Simulation summary

With DFT (r2SCAN), we obtain for monoclinic Ni$_3$Pt$_2$B$_2$ in C2/m an average volume per atom of 10.5 Å³ per atom. With DFT (r2SCAN), we obtain for the (001) surface of CaSnCl4 in C2/m an E$_{surf}$ of 0.08 J/m2. With DFT (r2SCAN), we obtain for the (01-15) facet of rhombohedral Hf$_2$ZrCo$_9$ in R-3m an E$_{surf}$ of 2.45 J/m2. With hybrid DFT (HSE06), we obtain for CaThV2O8 in I-4m2 a κ$_L$ along a at room temperature (HSE06, BTE) of 5.45 W/(m K), a κ$_{lat}$ along the b axis at room temperature from the phonon Boltzmann equation in HSE06 of 5.45 W/(m K), a lattice thermal conductivity along the c axis at room temperature (BTE, HSE06) of 6.97 W/(m K), a Λ$_{50}$ at room temperature (phonon BTE, HSE06) of 33.1 nm, a mean lattice contribution to the thermal conductivity at room temperature with all elements monoisotopic (Boltzmann equation, HSE06) of 5.97 W/(m K) and a fractional four-phonon scattering rate Γ$_4$/Γ$_{tot}$ of heat-carrying phonons at room temperature from the HSE06 Boltzmann transport equation (BTE) of 6.7 %. With r²SCAN+rVV10, we obtain for orthorhombic ZnBeO$_2$ in Pna2$_1$ a shear elastic modulus of 88 GPa and a Young's modulus (Y) of 227 GPa. With HSE06 with spin-orbit coupling where it matters, over all directions, we obtain for TlTbCl4 in C2/c (remark: without spin-orbit coupling) a CBM effective mass of 2.21 m0. Calculations on triclinic Sc$_2$Zr$_5$O$_{13}$ in P1 with DFT (r2SCAN) yield an average volume per atom of 11.5 Å³ per atom. With hybrid DFT (HSE06), we obtain for trigonal Ge$_2$Sb$_2$Se$_5$ in P-3m1 a calculated min. direct gap of 0.51 eV. With DFT (r2SCAN), we obtain for Bi2MgMnO6 in P21/c a shear elastic modulus of 71 GPa and a Young's modulus (Y) of 179 GPa. Calculations on tetragonal Ga$_4$SnSb$_2$Se in I-42m (temperature: 600, carriers: electrons, doping: 19) with strained cells' stresses (r²SCAN+rVV10) yield a longitudinal modulus used as AMSET input of 95 GPa. Calculations on In2S3 in R-3c with hybrid DFT (HSE06) yield an average volume per atom of 22.1 Å³ per atom. In experiments on it, the volume is 21.83 Å³/atom (diffraction). With hybrid DFT (HSE06), we obtain for BaW2O6 in Cmcm a calculated energy band gap of 0.00 eV.